Simulation summary

compound  symmetry  case  theory  result  experiment
Co  Fm-3m  -  r²SCAN  density of states within about 0.2 eV of the Fermi energy 0.645 states/eV per atom; mean Fermi velocity ⟨v_F⟩ 5.397 10⁵ m/s; spin polarization around the Fermi energy -60.73 %; G_H 105.2 GPa; VRH Young's modulus 270.5 GPa; second-order elastic constant C11 282.8 GPa  Young's modulus 199.7 GPa (β (fcc), 298 K), C11 225 GPa (298 K); Co (ε, hexagonal, P63/mmc): shear modulus 76 GPa
FeCoPdNi  #47  -  BLYP  density of states within about 0.2 eV of the Fermi energy 0.714 states/eV per atom; spin polarization around the Fermi energy -63.18 %; largest single-site spin moment (m_max) 2.902 μB  -
MoGa₄  #71  -  GGA-PBEsol  density of states within about 0.2 eV of the Fermi energy 0.339 states/eV per atom  -
SnSi₄Ge₅  #160  -3% biaxial strain in the (0001) plane  GFN1-xTB (tight binding)  density of states within about 0.2 eV of the Fermi energy 0.112 states/eV per atom  -